Task: estimate the r²SCAN result for rhombohedral ordered BaGa0.5Al0.5 (R3m) (+4.5% biaxial strain in the (0001) plane) (remark: doubtful).
Answer: mean Fermi velocity 2.527 10⁵ m/s

Task: estimate the DD-RSH-CAM result for tetragonal ordered AlAs0.8Sb0.2 (I-4) (+1.6% uniaxial strain along [001], other dimensions held).
Answer: calculated band gap 2.0 eV

Q: What does GGA-PBEsol give for Ruddlesden-Popper rubidium tetrachlorocadmate (remark: without LO-TO splitting)?
A: The top optical phonon is 250 cm⁻¹.

Task: estimate the CHGNet 0.3.0+D3(BJ) (machine-learned potential) result for triclinic ordered SnS1.5Se0.5 (P-1) (-0.8% biaxial strain in the (100) plane).
Answer: lowest optical phonon at the zone centre (negative if imaginary) 40.62 cm⁻¹

Q: What does r²SCAN give for D019 WCo3 (P63/mmc) (-1.5% biaxial strain in the (10-10) plane) (remark: without LO-TO splitting)?
A: The top optical phonon is 309 cm⁻¹.

Task: estimate the OFR2 result for tetragonal Sc-Ru-Co compound Sc2RuCo (P4/mmm).
Answer: density of states within about 0.2 eV of the Fermi level 0.476 states/eV per atom and mean Fermi velocity 5.222 10⁵ m/s

Task: estimate the r²SCAN result for Sn8GeSi (I-4).
Answer: energy of formation 0.0 eV per atom

Task: estimate the GAM result for hexagonal NaICl2 (P63/mmc).
Answer: energy of formation -1.0 eV per atom

Q: What does optB88-vdW give for cubic Zr-V-W compound ZrV4W (F-43m) (on the lattice of TiV4W)?
A: The density of states within about 0.2 eV of the Fermi level is 1.353 states/eV per atom.

Task: estimate the r²SCAN result for tetragonal magnesium lead zinc selenide Mg2PbZnSe4 (I-42m).
Answer: volume 28 Å³ per atom

Q: What does GGA-PBEsol give for tetragonal beryllium indium aluminum selenide BeInAlSe4 (I-4)?
A: The mean electron mass is 0.17 electron masses.

Task: estimate the GGA-PBEsol result for monoclinic Sc2SnSiO7 (Cm).
Answer: lowest optical phonon at the zone centre (negative if imaginary) 79.85 cm⁻¹, mean electronic relative permittivity 3.780 and long-wavelength refractive index (mean over directions) 1.944

Task: estimate the WC result for LiNaGa2S4 (I-4).
Answer: volume 22 Å³ per atom

Task: estimate the PET-OMAD-S (machine-learned potential) result for W2FeB2 (Immm).
Answer: volume 10 Å³ per atom

Q: What does r²SCAN give for monoclinic lanthanum mercury hafnium phosphide LaHgHfP3 (P21/m) (on the lattice of LaHgHfAs3)?
A: The calculated band gap is 0.0 eV.

Q: What does HSE06 give for tetragonal ordered Cd0.5Zn0.5GeAs2 (I-4)?
A: The energy of formation is -0.2 eV per atom.

Task: estimate the DD-RSH-CAM result for monoclinic RbTaSCl4 (C2).
Answer: calculated band gap 4.8 eV

Task: estimate the CAM-B3LYP result for CsSnGaF6 (P1) (-3.6% uniaxial strain along [001], other dimensions held).
Answer: energy relative to the unstrained cell 1.546 meV/atom and uniaxial stress, positive in tension -0.728 GPa

Q: What does GGA-PBEsol give for cubic Sc6Al2CN (Fm-3m) (-1.2% uniaxial strain along [111])?
A: The volume is 17 Å³ per atom.

Q: What does HSE06 give for tetragonal ordered Sc0.625Al0.375N (P4mm)?
A: The energy of formation is -1.7 eV per atom.

Q: What does GGA-PBEsol give for rhombohedral GaBAs2 (R3m) (at 7.5 GPa)?
A: The lowest optical phonon at the zone centre (negative if imaginary) is 73.98 cm⁻¹.

Q: What does r²SCAN give for orthorhombic Cu-Ir compound CuIr3 (Cmmm) (-1.2% uniaxial strain along [100])?
A: The volume is 14 Å³ per atom.

Task: estimate the GGA-PBEsol result for ZrHgS2 (R-3m).
Answer: lowest optical phonon at the zone centre (negative if imaginary) 21.84 cm⁻¹

Q: What does HISS+SOC give for monoclinic ordered Ba0.5Sr0.5LaF5 (C2) (remark: doubtful)?
A: The hole mass (harmonic mean over directions) is 2.344 m_e.

Task: estimate the r²SCAN result for ZnGeO3 (P-1).
Answer: static permittivity 7

Q: What does GGA-PBEsol give for cubic lithium titanium rhodium silicide LiTiRhSi (F-43m) (remark: without LO-TO splitting)?
A: The top optical phonon is 472 cm⁻¹.

Task: estimate the r²SCAN result for tetragonal Ta-Mo compound Ta5Mo2 (I4/mmm).
Answer: lattice constant a 3.240 Å, lattice constant c 22.99 Å, density 15.10 g/cm³ and mean distance to the nearest neighbour 2.797 Å

Task: estimate the r2SCAN+rVV10 result for trigonal TiTaS3Se (P3m1).
Answer: calculated band gap 0.0 eV

Task: estimate the LDA result for beta-niobium hemicarbide.
Answer: volume 14 Å³ per atom

Task: estimate the GGA-PBEsol result for tetragonal Ta-Ni-Cd compound TaNi6Cd (P4/mmm).
Answer: energy of formation -0.2 eV per atom

Q: What does HSE12s give for CuScS2 (I-42d)?
A: The calculated band gap is 2.5 eV.
Experimentally, CuScS2 (P3m1) has a band gap of 1.8 eV (optical absorption).

Q: What does GGA-PBEsol give for trigonal SrZrP2O8 (P-3)?
A: The lowest optical phonon at the zone centre (negative if imaginary) is -57.20 cm⁻¹, the mean electronic relative permittivity is 3.208, the long-wavelength refractive index (mean over directions) is 1.791 and the birefringence (extraordinary less ordinary index) is -0.006.